crystal	symmetry	system	method	remark	result	expt.
monoclinic AsTe2	C2/m	ε_[100] = -1%, uniaxial	rev-vdW-DF2	-	lattice constant a 17.34 Å; lattice constant b 4.150 Å; lattice constant c 12.89 Å; density 5.969 g/cm³; mean distance to the nearest neighbour 2.717 Å; shortest distance from Te to its first shell of neighbours 2.668 Å	-
HfSTe	R-3m	-	r2SCAN+rVV10	-	lattice constant a 3.795 Å; lattice constant c 38.58 Å; density 7.002 g/cm³; mean distance to the nearest neighbour 2.654 Å; shortest distance from Hf to its first shell of neighbours 2.539 Å; longest distance from Hf to its first shell of neighbours 2.539 Å	-
Sc3Ga2N5	I-4m2	-3.6% biaxial strain in the (001) plane	r2SCAN	-	lattice constant a 3.220 Å; lattice constant c 24.73 Å; density 4.460 g/cm³; mean distance to the nearest neighbour 2.019 Å; shortest distance from N to its first shell of neighbours 1.960 Å; longest distance from N to its first shell of neighbours 2.081 Å	-
selenospinel CuRh2Se4	-	-	r2SCAN	-	lattice constant a 10.31 Å; density 7.098 g/cm³; mean distance to the nearest neighbour 2.420 Å	a = 10.27 Å (cubic spinel, ceramic, X-ray diffraction)
In2Ga2P3Sb	Cm	+1.5% biaxial strain in the (010) plane	PBEsol	-	lattice constant a 13.96 Å; lattice constant b 4.054 Å; lattice constant c 7.252 Å; density 4.794 g/cm³; mean distance to the nearest neighbour 2.485 Å; shortest distance from In to its first shell of neighbours 2.509 Å	-
tetragonal TiRh4ZnCdAl	P4mm	ε_[001] = +2%, uniaxial	r2SCAN	-	lattice constant a 4.273 Å; lattice constant c 12.62 Å; density 9.573 g/cm³; mean distance to the nearest neighbour 2.636 Å; shortest distance from Ti to its first shell of neighbours 2.623 Å; longest distance from Ti to its first shell of neighbours 3.272 Å	-
CuInTe2	Pmn21	-	r2SCAN	-	lattice constant a 4.426 Å; lattice constant b 8.871 Å; lattice constant c 6.210 Å; density 5.906 g/cm³; mean distance to the nearest neighbour 2.634 Å; shortest distance from Cu to its first shell of neighbours 2.575 Å	CuInTe2 (chalcopyrite, I-42d): density = 6.1 g/cm³
ilmenite CdSnO3	-	ε_[1-100] = +1.2%, uniaxial	HSE06	-	lattice constant a 5.505 Å; lattice constant c 15.03 Å; density 7.114 g/cm³; mean distance to the nearest neighbour 2.082 Å; shortest distance from Cd to its first shell of neighbours 2.221 Å; longest distance from Cd to its first shell of neighbours 2.515 Å	unstrained CdSnO3 (R-3): a = 5.453, c = 14.96 Å; unstrained CdSnO3 (perovskite type, Pnma): density = 7.615 g/cm³ (X-ray cell volume)
L10 FePt	P4/mmm	pressure: 4 GPa	PBEsol	-	lattice constant a 2.669 Å; lattice constant c 3.699 Å; density 15.81 g/cm³; mean distance to the nearest neighbour 2.642 Å; shortest distance from Fe to its first shell of neighbours 2.642 Å; longest distance from Fe to its first shell of neighbours 2.669 Å	FePt (P4/mmm) at ambient pressure: a = 2.724, c = 3.72 Å (X-ray diffraction); FePt (tetraferroplatinum, P4/mmm) at ambient pressure: density = 15.07 g/cm³
LaFe4Al8	I4/mmm	-1.5% biaxial strain in the (001) plane	PBEsol	-	lattice constant a 8.621 Å; lattice constant c 5.023 Å; density 5.144 g/cm³; mean distance to the nearest neighbour 2.574 Å; shortest distance from La to its first shell of neighbours 2.955 Å; longest distance from La to its first shell of neighbours 3.296 Å	unstrained LaFe4Al8 (ThMn12 type, I4/mmm): a = 8.82 Å (X-ray diffraction)
hexagonal UHg2	P6/mmm	+3.6% (0001) biaxial strain	PBEsol	-	lattice constant a 5.243 Å; lattice constant c 2.887 Å; density 15.44 g/cm³; mean distance to the nearest neighbour 2.887 Å; shortest distance from U to its first shell of neighbours 2.887 Å; longest distance from U to its first shell of neighbours 3.354 Å	unstrained UHg2 (C32, P6/mmm): a = 4.99, c = 3.23 Å; unstrained UHg2 (hexagonal, P6/mmm): density = 15.29 g/cm³
Ta3Ni4	I4/mmm	+1.6% biaxial strain in the (110) plane	r2SCAN	-	lattice constant a 3.149 Å; lattice constant c 19.69 Å; density 13.23 g/cm³; mean distance to the nearest neighbour 2.561 Å; shortest distance from Ta to its first shell of neighbours 2.560 Å; longest distance from Ta to its first shell of neighbours 3.198 Å	-
monoclinic TiSnPt2S8	C2/m	ε_[001] = +0.8%, uniaxial	r2SCAN	-	lattice constant a 11.85 Å; lattice constant b 7.136 Å; lattice constant c 7.228 Å; density 5.318 g/cm³; mean distance to the nearest neighbour 2.417 Å; shortest distance from Pt to its first shell of neighbours 2.390 Å	-
orthorhombic Cd4SSeTe2	Pmm2	-	PBEsol	-	lattice constant a 4.409 Å; lattice constant b 8.830 Å; lattice constant c 6.200 Å; density 5.613 g/cm³; mean distance to the nearest neighbour 2.640 Å	-
monoclinic HfZr3N4	C2/m	-	r2SCAN	-	lattice constant a 10.72 Å; lattice constant b 3.227 Å; lattice constant c 5.601 Å; density 8.844 g/cm³; mean distance to the nearest neighbour 2.256 Å; β of the conventional cell 100.0 °	-
monoclinic Zn3CdHgSeTe4	Pm	ε_[010] = -3%, uniaxial	r2SCAN	-	lattice constant a 7.701 Å; lattice constant b 4.259 Å; lattice constant c 18.29 Å; density 6.159 g/cm³; mean distance to the nearest neighbour 2.631 Å; shortest distance from Hg to its first shell of neighbours 2.768 Å	-
monoclinic ZrSn3SSe7	Cm	-	r2SCAN+rVV10	-	lattice constant a 25.62 Å; lattice constant b 3.801 Å; lattice constant c 6.616 Å; density 5.493 g/cm³; mean distance to the nearest neighbour 2.668 Å; β of the conventional cell 104.5 °	-
monoclinic TaNb2Co2Al7	Cm	-	r2SCAN	-	lattice constant a 13.48 Å; lattice constant b 5.406 Å; lattice constant c 4.897 Å; density 6.280 g/cm³; mean distance to the nearest neighbour 2.633 Å; β of the conventional cell 93.56 °	-
CuAl2-type AgIn2	-	ε_[001] = +0.75%, uniaxial	r2SCAN	doubtful: the k-mesh, or the interpolation on it, may be too coarse	lattice constant a 6.839 Å; lattice constant c 5.778 Å; shortest distance from Ag to its first shell of neighbours 2.889 Å	unstrained AgIn2 (CuAl2 type, I4/mcm): a = 6.883, c = 5.615 Å
trigonal CuNi3Au3In3	P3m1	-	PBEsol	-	lattice constant a 4.261 Å; lattice constant c 10.51 Å; density 11.81 g/cm³; mean distance to the nearest neighbour 2.568 Å	-
trigonal Nb6C5N	P-31m	-	r2SCAN	-	lattice constant a 5.357 Å; lattice constant c 5.366 Å; density 7.865 g/cm³; mean distance to the nearest neighbour 2.227 Å	-
tetragonal PtF4	I41md	ε_[110] = +1.5%, uniaxial	PBEsol	-	lattice constant a 6.655 Å; lattice constant c 5.805 Å; density 7.007 g/cm³; mean distance to the nearest neighbour 1.909 Å; shortest distance from F to its first shell of neighbours 1.869 Å; longest distance from F to its first shell of neighbours 2.039 Å	unstrained PtF4 (Fdd2): density = 7.08 g/cm³
trigonal Hf3ZrSe7Te	P3m1	-	r2SCAN+rVV10	-	lattice constant a 3.780 Å; lattice constant c 25.20 Å; density 6.963 g/cm³; mean distance to the nearest neighbour 2.690 Å	-
orthorhombic CSe	Pnma	pressure: 0.5 GPa	HSE06+D3	-	lattice constant a 8.191 Å; lattice constant b 6.729 Å; lattice constant c 4.213 Å; density 2.602 g/cm³; mean distance to the nearest neighbour 1.659 Å; mean distance from the Se site to its first shell of neighbours 1.659 Å	-